When BaCO3 (barium carbonate) [R3m] ((0001) in-plane biaxial strain of +0.5%) is calculated with r2SCAN meta-GGA, the volume is 14.9 Å³ per atom. Measurements on unstrained BaCO3 (Pnma) find a volume of 15.23 Å³/atom (298 K, diffraction).
When Mg2LaAs2 [P-3m1] is calculated with BLYP, the volume is 25.6 Å³ per atom.
When Ag2ZnSiO4 [Pc] ((001) in-plane biaxial strain of +3%) is calculated with r2SCAN meta-GGA, the volume is 13.3 Å³ per atom. Experimentally, unstrained Ag2ZnSiO4 (Pc) has a volume of 12.98 Å³/atom (diffraction).
We ran DFT (PBEsol) on Ru2Ga3 [I4/mmm] and found that its volume is 13.7 Å³ per atom.
When K2Mg2Si2O7 [P-31m] is calculated with r2SCAN meta-GGA, the volume is 11.3 Å³ per atom.
We ran HSE06 hybrid DFT on Co4Al5Si3 [P-43m] and found that its volume is 13.6 Å³ per atom.
We ran DFT (PBEsol) on Be5Pt [F-43m] and found that its volume is 8.7 Å³ per atom.
We ran PET-OMAD-S (machine-learned potential) on SnGeSi4 [P3m1] and found that its volume is 22.6 Å³ per atom.
We ran SevenNet-l3i5 (machine-learned potential) on Ti2SO2 [C2] and found that its volume is 13.1 Å³ per atom.
We ran DFT (PBEsol) on InGa4Al3P8 [R3m] and found that its volume is 20.9 Å³ per atom.
We ran r2SCAN+D3(BJ) on 1T-HfS2 [P-3m1] and found that its volume is 22.4 Å³ per atom.
We ran DFT-LDA on ScCo2BSi [I4mm] and found that its volume is 11.2 Å³ per atom.
When ScIn2AlN4 [Amm2] (8 GPa) is calculated with DFT (PBEsol), the volume is 13.1 Å³ per atom.
We ran PET-OMat-S (machine-learned potential) on Cs2CaH4 [I4/mmm] and found that its volume is 23.7 Å³ per atom.
We ran EAM (force field) on Ti3Mo [Cmmm] and found that its volume is 17.1 Å³ per atom.
We ran HSE06 hybrid DFT on Mn3ZnS2Te2 [R3m] (remark: not the ground state) and found that its volume is 26.7 Å³ per atom.
When Li2HgPbO4 [I-42m] is calculated with r2SCAN meta-GGA (remark: doubtful: it relaxed to a cell whose proportions differ from the given one's by over 8%), the volume is 13.2 Å³ per atom.
We ran PET-OMAD-S (machine-learned potential) on NbAgGa2 [P4/mmm] and found that its volume is 15.9 Å³ per atom.
When GaN (gallium nitride) [P42/mnm] (12 GPa) is calculated with PET-MAD-S 1.6 (machine-learned potential), the volume is 11.2 Å³ per atom. Experimentally, GaN (P63mc) at ambient pressure has a volume of 11.52 Å³/atom (diffraction).
When Mg2HgZnTe4 [Pmm2] is calculated with MACE-MPA-0 (machine-learned potential), the volume is 34.1 Å³ per atom.
When Pd4Au [Immm] ((010) in-plane biaxial strain of +1.5%) is calculated with r2SCAN meta-GGA, the volume is 15.5 Å³ per atom.
We ran DFT (PBEsol) on TiZn [P4/mmm] and found that its volume is 14.8 Å³ per atom.
We ran DFT (PBEsol) on TiNbC2 [R3m] and found that its volume is 10.7 Å³ per atom.
When BaHfS3 (barium hafnium sulfide) [R-3c] is calculated with HSE06 hybrid DFT, the volume is 24.6 Å³ per atom.
When Ga5N2PSbAs [Cm] is calculated with HSE06 hybrid DFT, the volume is 18.0 Å³ per atom.
We ran HSE06 hybrid DFT on SnC3Si6 [Cm] and found that its volume is 15.0 Å³ per atom.
When As4SeS3Br4 [Cm] is calculated with HSE06+D3, the volume is 27.7 Å³ per atom.
We ran r2SCAN meta-GGA on Cd3ZnSTe3 [R3m] (+3% biaxial strain in the (11-20) plane) and found that its volume is 32.1 Å³ per atom.
When W2Al [I4/mcm] is calculated with HSE12s, the volume is 15.1 Å³ per atom.
When LiSr2AgO4 [P4/mmm] is calculated with r2SCAN meta-GGA, the volume is 13.9 Å³ per atom.
We ran HSE06 hybrid DFT on Y2ScGaN4 [Pmmm] and found that its volume is 12.7 Å³ per atom.
When zinc-blende AlAs [F-43m] is calculated with GFN1-xTB (tight binding), the volume is 21.7 Å³ per atom. Experiment gives it a volume of 22.67 Å³/atom (diffraction).